formula & space group & system & experimental value & functional & result \\
\hline
galena (PbS) & - & As_S, on 1 of 16 sublattice sites & - & GGA-PBE & cell parameter a 6.003 Å; mean distance between the dopant and its 6 nearest neighbours 2.998 Å; relative change in volume per atom -0.116 % \\
TiTaAl₆ & Cmmm & Sn_Al (site 3 of 3), on 1 of 24 sublattice sites & - & r²SCAN & cell parameter a 5.444 Å; b-axis lattice constant 8.583 Å; c-axis length 5.430 Å; mean distance between the dopant and its 12 nearest neighbours 2.877 Å; relative change in volume per atom 1.441 % \\
ordered Zr₀.₅Ti₀.₅N & Pm & Hf_Ti (site 1 of 3), on 1 of 6 sublattice sites & - & GGA-PBE & cell parameter a 4.473 Å; b-axis lattice constant 4.472 Å; c-axis length 7.070 Å; mean distance between the dopant and its 6 nearest neighbours 2.239 Å; relative change in volume per atom 1.397 % \\
FeCoNi & I4mm & Zn_Ni, with 11.1% zinc & - & GGA-PBEsol & cell parameter a 2.459 Å; c-axis length 10.63 Å; mean distance between the dopant and its 12 nearest neighbours 2.506 Å; relative change in volume per atom 0.474 % \\
ordered Ge₀.₂₅Si₀.₇₅ & Cm & As_Ge (site 2 of 2), with 25% arsenic & - & r²SCAN & cell parameter a 13.96 Å; b-axis lattice constant 3.921 Å; c-axis length 6.309 Å; mean distance between the dopant and its 4 nearest neighbours 2.418 Å; relative change in volume per atom -0.233 % \\
ordered GeS₀.₅Se₀.₅ & Pmc2₁ & - & - & rVV10 & cell parameter a 3.832 Å; b-axis lattice constant 4.480 Å; c-axis length 11.00 Å; volumetric mass density 4.508 g/cm³; average nearest-neighbor distance 2.514 Å; mean interlayer distance 5.499 Å \\
beta-PbO & Pbcm & - & a = 5.876, b = 5.476, c = 4.743 Å (diffraction, on the paper's own axes), density = 9.4 g/cm³ (massicot, powder, pigment) & PBE+D3(BJ) & cell parameter a 5.875 Å; b-axis lattice constant 5.541 Å; c-axis length 4.769 Å; volumetric mass density 9.550 g/cm³; average nearest-neighbor distance 2.250 Å; mean interlayer distance 5.875 Å \\
Y₂TaNbO₈ & C2 & F_O (site 4 of 4), on 1 of 16 sublattice sites & - & GGA-PBEsol & cell parameter a 6.885 Å; b-axis lattice constant 10.89 Å; c-axis length 5.062 Å; average nearest-neighbor distance at the doped site 2.092 Å; relative change in volume per atom 0.513 % \\
ordered In₀.₅Al₀.₅P & P-4m2 & - & - & GGA-PBE & cell parameter a 4.045 Å; c-axis length 5.732 Å \\
ordered Hf₀.₅Zr₀.₅C & R-3m & - & - & GGA-PBE & cell parameter a 3.310 Å; c-axis length 16.21 Å \\
InScO₃ & C2/m & - & - & GGA-PBEsol & cell parameter a 11.93 Å; b-axis lattice constant 3.205 Å; c-axis length 6.802 Å; volumetric mass density 5.520 g/cm³; average nearest-neighbor distance 2.045 Å; cell angle beta (conventional cell) 106.0 ° \\
RuNiSi2 & Pmn21 & - & - & GGA-PBE & cell parameter a 3.048 Å; b-axis lattice constant 5.463 Å; c-axis length 6.247 Å; volumetric mass density 6.894 g/cm³; average nearest-neighbor distance 2.353 Å; min. internuclear distance 2.349 Å \\
InGa₂P₂As & P3m1 & N_P (next to 4 Ga), on 1 of 8 sublattice sites & - & GGA-PBEsol & cell parameter a 3.947 Å; c-axis length 9.684 Å; mean distance between the dopant and its 4 nearest neighbours 2.091 Å; relative change in volume per atom -3.954 % \\
NaBa3BiO6 & R-3c & - & - & DFT-LDA & cell parameter a 10.29 Å; c-axis length 12.01 Å; volumetric mass density 6.690 g/cm³; average nearest-neighbor distance 2.284 Å; mean separation ⟨d⟩ between bismuth and its 6 closest neighbors 2.122 Å \\
TiZrNTe2 & - & sheet & - & GGA-PBEsol & cell parameter a 3.361 Å; distance between the outermost atomic planes 6.365 Å \\
WPtS₃Te & P3m1 & - & - & rev-vdW-DF2 & cell parameter a 3.384 Å; c-axis length 12.35 Å \\